DFT results

| Formula | Symmetry | System | Method | Result | measured |
|---|---|---|---|---|---|
| Fe3Co2Ni7 | Pmmm | -1% biaxial strain in the (001) plane | EAM (force field) | strain-induced change in total energy 1.056 meV per atom; mean in-plane normal stress in the tension-positive convention -1.588 GPa | - |
| orthorhombic NaGdTi2O6 | Pmn21 | - | PBE+U | magnetic moment 0.70 μB per atom | - |
| Heusler FeCo2In | Fm-3m | +2% strain applied along the [111] axis | DFT (PBEsol) | magnetic moment 1.27 μB per atom | - |
| CdZnCl4 | - | sheet, +3% biaxial strain in its plane | DFT (PBE) | ionization potential 7.99 eV | - |
| hexagonal ordered Mg0.5Zn0.5Se | P63mc | (0001)-plane biaxial strain: +3.6% | DFT (PBE) | volume 26.4 Å³/atom | - |
| rhombohedral B4AlNAs4 | R3m | - | BLYP | theoretical Eg 1.14 eV | - |
| monoclinic ordered Ga1.5Al0.5O3 | Cm | - | PBE0@PBE | theoretical direct band gap 4.926 eV | Ga1.5Al0.5O3 (alloy, monoclinic beta, C2/m): band gap 5.15 eV (film, XPS energy loss onset) |
| rhombohedral ordered Ge0.5Si0.5Sb | R3m | - | PBE+D3(BJ) | theoretical density 4.567 g/cm3; average nearest-neighbor distance 2.613 Å; unit-cell parameter a 4.039 Å; cell length c 26.57 Å; ⟨dNN⟩ (Ge site, 3-fold coordination) 2.686 Å | - |
| cubic B4PN3 | P-43m | - | r2SCAN meta-GGA | volume 7.3 Å³/atom | - |
| Al3TaO7 | C2221 | - | DFT (PBEsol) | formation enthalpy -2.68 eV/atom | - |
| trigonal ordered Sn0.2Si0.8C | P3m1 | +2% strain applied along the [1-100] axis | SevenNet-l3i5 (machine-learned potential) | strain-induced change in total energy 4.223 meV per atom; σ_uniaxial (tensile > 0) 5.878 GPa | - |
| cubic Ni7Ru | Im-3m | lattice fixed to that of Fe7Ru | DFT (PBE) | density of electronic states g(E) within roughly 0.2 eV on either side of the Fermi level 1.688 states/eV per atom; DOS spin polarization near EF -39.94 %; largest atomic spin magnetic moment 1.002 Bohr magnetons | - |